orthorhombic K2BaCdBiSb (space group I2_12_12_1, no. 24); optB88-vdW; E_form -0.58 eV per atom
hexagonal PtIr2Cu3 (space group P-6m2, no. 187), biaxial ε∥ = +1.5%, (0001) plane; r²SCAN (remark: without LO-TO splitting); maximum zone-center phonon frequency (no LO-TO splitting) 238 cm^-1
monoclinic Mg2Ge2P3Sb (space group C2, no. 5); GGA-PBEsol; bulk modulus K 60 GPa
rhombohedral LaAlO3, strained +2.25% in shear between [1-100] and [11-20]; GGA-PBEsol; lowest zone-center optical phonon frequency (negative if imaginary) 51.75 cm^-1; mean high-frequency relative permittivity 4.778; directionally averaged long-wavelength refractive index 2.186 [lab value: unstrained LaAlO3 (R-3c): refractive index 2 (at 1240 nm, spectroscopic ellipsometry); unstrained LaAlO3 (perovskite, R-3c): electronic permittivity 4.51 (single crystal, FTIR reflectivity with factorized TO-LO fit)]
hexagonal Al2CN2O2 (space group P6_3/mmc, no. 194); GGA-PBEsol; calculated minimum vertical band gap 3.565 eV
LiSc2TaO6 (space group R3), +1.5% biaxial strain in the (0001) plane; GGA-PBEsol (remark: without LO-TO splitting); maximum zone-center phonon frequency (no LO-TO splitting) 722 cm^-1
trigonal YLaAl2Si2 (space group P-3m1, no. 164); PET-OMAD-S (machine-learned potential); E_form -0.59 eV per atom
tetragonal Cs2K2Mg4SbAs3 (space group I4mm, no. 107), biaxial ε∥ = +0.75%, (001) plane; PBEsol+D3(BJ); calculated minimum vertical band gap 1.322 eV